Computed values

According to DFT-PBEsol, Cd4MgHg3S4Se4 [P3m1] has a V/N of 26.5 Å³/atom. At the DFT-PBEsol level, Al2S3 (aluminium sulfide) [R-3c] shows a V/N of 17.1 Å³/atom. At the DFT-PBE level, Pb3SiGe4 [P-43m] shows a V/N of 30.2 Å³/atom. At the DFT-PBEsol level, Ru2GeSi [P21] shows a V/N of 13.5 Å³/atom. As measured, LaPO4 (P21/c) has a volume of 12.79 Å³/atom (diffraction). At the DFT-PBE level, LaPO4 (lanthanum phosphate) [I41/amd] shows a V/N of 14.2 Å³/atom. In the lab, MgTa2O6 (P42/mnm) shows a volume of 11.38 Å³/atom (diffraction). According to MACE-MPA-0 (machine-learned potential), MgTa2O6 (magnesium tantalate) [P42/mnm] has a V/N of 11.8 Å³/atom. At the PBE+D3(BJ) level, HfS3 (hafnium trisulfide) [P21/m] shows a V/N of 19.9 Å³/atom. At the MACE-MPA-0 (machine-learned potential) level, Pb3HgSeTe3 [Amm2] shows a V/N of 34.9 Å³/atom. At the vdW-DF level, CoSbO4 [Imma] shows a V/N of 13.3 Å³/atom. At the DFT-PBE level, LiSrCa3GaAs4 [Cm] shows a V/N of 25.3 Å³/atom. According to MACE-MPA-0 (machine-learned potential), ordered In0.5Ga0.5N [R-3m] has a V/N of 11.3 Å³/atom. According to DFT (LDA), WSn2 [P6222] has a V/N of 18.7 Å³/atom. According to PET-OMat-S (machine-learned potential), BeGeAs2 [I-42d] has a V/N of 20.3 Å³/atom. At the DFT (LDA) level, ordered Sn0.125Si0.375Ge0.5 [P-43m] shows a V/N of 22.4 Å³/atom. At the DFT-PBEsol level, ZrTi2N2O [I4mm] shows a V/N of 10.3 Å³/atom. When MnSi (P213) is measured, the volume is 11.82 Å³/atom (diffraction). According to DFT-PBE, B20 MnSi [P213] has a V/N of 11.6 Å³/atom. In the lab, YCu2 (Imma) shows a volume of 18.07 Å³/atom (diffraction). At the MACE-MPA-0 (machine-learned potential) level, YCu2 [Imma] shows a V/N of 18.2 Å³/atom. According to MACE-MPA-0 (machine-learned potential), CoNiGeSi [P21] has a V/N of 11.7 Å³/atom. When CdTe (F-43m) is measured, the volume is 34.01 Å³/atom (diffraction). According to PET-MAD-S 1.6 (machine-learned potential), zincblende cadmium telluride has a V/N of 35.2 Å³/atom. According to DFT-PBE, Sb3AsTa4O16 [P2] has a V/N of 14.0 Å³/atom. According to DFT-r2SCAN, ordered LiZnSb0.5P0.5 [P-4m2] has a V/N of 18.3 Å³/atom. At the WC level, ordered BaSe1.5S0.5 [Pc] shows a V/N of 31.3 Å³/atom. According to DFT-PBEsol, Ce2PAs [R-3m] has a V/N of 24.3 Å³/atom. When KInSe2 (C2/c) is measured, the volume is 31.17 Å³/atom (diffraction). According to DFT-PBE, KInSe2 [I-42d] has a V/N of 34.5 Å³/atom.